Calculated properties

In the lab, Li3TaO4 (C2/c) at ambient pressure shows a smallest direct gap of 4.85 eV (diffuse reflectance). With PBEsol, we obtain for beta-lithium orthotantalate (at 2.5 GPa) a theoretical minimum direct energy gap of 4.544 eV.
With HSE06, we obtain for Ag3Zn6Ga2BO12 (space group I222) (+2.25% biaxial strain in the (010) plane) a theoretical minimum direct energy gap of 1.696 eV.
With HSE06+D3, we obtain for VNO₂F₆ (space group No. 65) a theoretical minimum direct energy gap of 5.133 eV.
Calculations on TeSO₄ (space group No. 15) with RS-DDH yield a theoretical minimum direct energy gap of 5.566 eV.
With EV93, we obtain for RbLi₃S₂ (space group No. 12) a theoretical minimum direct energy gap of 3.931 eV.
Calculations on CdSiCl6 (space group R-3) with HSE06 yield a theoretical minimum direct energy gap of 3.808 eV.
Calculations on CsRb₄CuSb₂ (space group No. 166) (+1.5% shear strain between [0001] and [1-100]) with HSE06 yield a theoretical minimum direct energy gap of 1.630 eV, an E_strained − E_unstrained of -0.676 meV atom⁻¹ and a shear stress τ of 0.022 GPa.
With HSE06, we obtain for LiH₃NBr (space group No. 4) a theoretical minimum direct energy gap of 5.732 eV.
With GAM, we obtain for Sn7S5SeTe (space group R3m) a theoretical minimum direct energy gap of 0.328 eV.
Calculations on NaAg₂AlCl₆ (space group No. 146) (+0.8% biaxial strain in the (10-10) plane) with TASK yield a theoretical minimum direct energy gap of 4.726 eV.
Calculations on MgZn₄Se₂Te₃ (space group No. 160) (+1% uniaxial strain along [11-20]) with vdW-DF-C09 yield a theoretical minimum direct energy gap of 0.715 eV.
Calculations on O₂BrF (space group No. 9) (at 2 GPa) with DD-RSH-CAM yield a theoretical minimum direct energy gap of 6.322 eV.
Calculations on Li₂HPSe₄ (space group No. 1) with LC-ωPBE yield a theoretical minimum direct energy gap of 7.872 eV.
Measurements on unstrained Ta2O5 (Amm2) find a band gap of 4.0 eV (powder, diffuse reflectance). Calculations on Ta2O5 (space group C2/m) (+1.6% uniaxial strain along [001]) with evGW@r2SCAN yield a theoretical minimum direct energy gap of 6.231 eV.
With PBEsol, we obtain for germanium disulfide (space group No. 14) (on the lattice of SiS2) a theoretical minimum direct energy gap of 2.031 eV.
Calculations on CdMgZn3O5 (space group P1) (-1.2% uniaxial strain along [010]) with HSE06 yield a theoretical minimum direct energy gap of 2.420 eV, an E_strained − E_unstrained of 0.648 meV atom⁻¹ and a uniaxial stress σ (positive in tension) of -1.256 GPa.
With HSE06+D3(BJ), we obtain for AuO₂F (space group No. 20) a theoretical minimum direct energy gap of 2.206 eV.
With revM06, we obtain for TlGaF₆ (space group No. 148) a theoretical minimum direct energy gap of 7.296 eV.
Calculations on C₁₀H₈N₂S₂ (space group No. 14) (at 3 GPa) with LDA yield a theoretical minimum direct energy gap of 2.760 eV.
Calculations on GaIn₃AlN₅ (space group No. 44) with PBEsol yield a theoretical minimum direct energy gap of 0.315 eV.
Calculations on Na₂LiAg₃C₆ (space group No. 155) with r2SCAN (remark: doubtful: two programs disagree under PBEsol) yield a theoretical minimum direct energy gap of 2.651 eV.
Calculations on C₃H₃BrN₂O₃ (space group No. 11) (+0.5% biaxial strain in the (001) plane) with HSE06+D3 yield a theoretical minimum direct energy gap of 4.324 eV, an E_strained − E_unstrained of -0.121 meV atom⁻¹ and an average in-plane stress (tensile positive) of 0.088 GPa.
Calculations on K3Rb3H4F2 (space group C2) with vdW-DF2 yield a theoretical minimum direct energy gap of 3.680 eV.
With HSE06+D3, we obtain for SiIBr₂ (space group No. 12) (on the lattice of GeIBr2) a theoretical minimum direct energy gap of 4.682 eV and a directionally averaged hole effective mass (harmonic mean) of 1.758 m₀.
Calculations on Mg₃ZnAl₂P₂N₈ (space group No. 1) with r2SCAN+D3(BJ) yield a theoretical minimum direct energy gap of 3.742 eV.
Calculations on PbH₃Cl (space group No. 36) with LDA yield a theoretical minimum direct energy gap of 3.568 eV.
Calculations on Mg₂ZnSe₂Te (space group No. 119) with RS-DDH yield a theoretical minimum direct energy gap of 2.840 eV.
With HSE06, we obtain for BaCdNH (space group No. 186) a theoretical minimum direct energy gap of 2.237 eV and a median photon energy hν for optical transitions of 5.246 eV.
With LC-ωPBE, we obtain for CdSnSeTe (space group No. 186) a theoretical minimum direct energy gap of 4.630 eV.
With LDA, we obtain for RbKHgTe (space group No. 216) a theoretical minimum direct energy gap of 1.808 eV.
Calculations on Bi₄As₄Se₈TeS₃ (space group No. 6) with r2SCAN0 yield a theoretical minimum direct energy gap of 1.195 eV.
Calculations on In₄GaSb₂As₃ (space group No. 8) (+1% biaxial strain in the (100) plane) with HSE06 yield a theoretical minimum direct energy gap of 0.154 eV.